DFT-r2SCAN gives C$_5$TaTi$_5$ (space group C2/m) an atomic volume of 11 Å^3/atom.

HSEsol predicts that Cd$_{16}$S$_8$Se$_{16}$SnZn$_7$ (space group P1) (spin polarization neglected) has an atomic volume of 25 Å^3/atom.

r²SCAN+rVV10 gives FeNb4Se8 (space group P63/mmc) an atomic volume of 20 Å^3/atom.

DFT-r2SCAN gives HO$_2$Tl (space group Pmn2$_1$) an atomic volume of 11 Å^3/atom.

DFT-r2SCAN predicts that BHf$_4$N$_3$ (space group Pm$\bar{3}$m) has an atomic volume of 12 Å^3/atom.

r²SCAN+U gives Cu5FeO8 (space group F-43m) an atomic volume of 10 Å^3/atom.

DFT-r2SCAN gives Ag$_2$LiSb$_2$Y (space group P$\bar{3}$m1) an atomic volume of 22 Å^3/atom.

optB86b-vdW gives hafnium tungstate (HfW$_2$O$_8$) (space group C2/m) an atomic volume of 15 Å^3/atom.

DFT-r2SCAN gives Rb$_2$Se$_4$SnZn (space group I$\bar{4}$) an atomic volume of 32 Å^3/atom.

DFT-r2SCAN predicts that GdIn (space group P4/mmm) has an atomic volume of 27 Å^3/atom. Experiment gives it a volume of 26.70 Å³/atom (diffraction).

DFT-r2SCAN predicts that Ir$_3$Mg$_2$Zr (space group Cmmm) has an atomic volume of 16 Å^3/atom.

DFT-r2SCAN predicts that Ca$_{12}$In$_{48}$Pd$_6$Zn (space group Cmmm) (spin polarization neglected) has an atomic volume of 24 Å^3/atom.

DFT-PBEsol gives B$_2$LuOs$_3$ (space group P6/mmm) an atomic volume of 13 Å^3/atom. Measurements on it find a volume of 13.16 Å³/atom (diffraction).

DFT-r2SCAN predicts that Nb$_2$O$_6$Ta (space group P4$_2$/mnm) has an atomic volume of 12 Å^3/atom.

DFT-HSE06 gives La$_3$Mn$_2$O$_{14}$Sb$_3$ (space group R$\bar{3}$m) an atomic volume of 13 Å^3/atom.

r²SCAN+D4 gives I$_2$PZr$_2$ (space group P$\bar{3}$m1) an atomic volume of 27 Å^3/atom.